Calculated properties

| compound | space group | theory | remark | result | experiment |
|---|---|---|---|---|---|
| Bi₂Se₃O₁₀(100) deposited on SrNb₆O₁₆(010) | - | r2SCAN+rVV10 with HSE06 band edges | - | VBO (Bi₂Se₃O₁₀ − SrNb₆O₁₆) -1.20 eV; CBO (Bi₂Se₃O₁₀ − SrNb₆O₁₆) 0.346 eV | - |
| Na₃P(0001) deposited on BaSnO₃(100) | - | r2SCAN+rVV10 with HSE06 band edges | - | VBO (Na₃P − BaSnO₃) 2.10 eV; CBO (Na₃P − BaSnO₃) 0.672 eV | - |
| NiSb₂(010)/Ca₂Ge(011) stack | - | r2SCAN+rVV10 | this method failed a lab check: work of separation | ideal work of separation (W_sep) 1.72 J/m2 | - |
| P63mc CdS(10-10) on Cmcm DyCl3(001) | - | r2SCAN+rVV10 | - | ideal work of separation (W_sep) 0.260 J/m2; closest atomic contact across the interface 2.70 angstrom; interface dipole Δ -0.322 eV | - |
| GaAs/InₓGa₁₋ₓAs (x = 0.75) heterojunction, coherently strained to (001)-oriented In₀.₃₇₅Ga₀.₆₂₅As | - | HSE06 + spin-orbit coupling | - | CBO (In₀.₇₅Ga₀.₂₅As − GaAs) -0.401 eV; VBO (GaAs − In₀.₇₅Ga₀.₂₅As) -0.0182 eV; calculated band gap of GaAs 0.880 eV; calculated band gap of In₀.₇₅Ga₀.₂₅As 0.462 eV | - |
| ZnGeO₃(0001)/tetragonal ZrO₂(001) stack | - | r2SCAN+rVV10 | - | ideal work of separation (W_sep) 0.717 J/m2; closest atomic contact across the interface 1.98 angstrom; interface dipole Δ -0.0209 eV | - |
| Bi₂Nb₂O₉Sr | Cmc2₁, #36 | an optimally tuned hybrid with spin-orbit coupling | - | calculated energy band gap 4.0 eV | band gap = 3.43 eV (powder, UV-visible absorption edge) |
| Cm InGa3N4(010) [wurtzite (11-20)] on Cmce P(010) | - | r2SCAN+rVV10 with HSE06 band edges | - | VBO (InGa₃N₄ − P) -1.61 eV; CBO (InGa₃N₄ − P) 0.181 eV | - |
| Fm-3m Ag(111) on I-42d ZnSnSb2(110), fit 3 | - | r2SCAN+rVV10 with HSE06 band edges | this method failed a lab check: a barrier's change between two metals on one substrate | φ_Bn 0.286 eV; φ_Bp 0.0765 eV | - |
| 1L MoS₂ on a NiSi₂(110) electrode | - | r2SCAN+rVV10 | - | energy per unit area to separate the interface into unrelaxed slabs 0.373 J/m2; vertical distance between the monolayer and the surface 3.25 angstrom; WF of the contact 4.94 eV; vacuum level (VL) shift due to the added sheet -0.00199 eV | - |
| P-4m2 InGaAs2(100) [zincblende (110)] on P4/nmm Bi2OS2(001) | - | r2SCAN+rVV10 | - | ideal work of separation (W_sep) 0.500 J/m2; closest atomic contact across the interface 2.76 angstrom; interface dipole Δ 0.276 eV | - |
| Na₂O(111)/tetragonal BaTiO₃(100) stack | - | r2SCAN+rVV10 | - | ideal work of separation (W_sep) 1.57 J/m2; closest atomic contact across the interface 1.80 angstrom; interface dipole Δ -3.58 eV | - |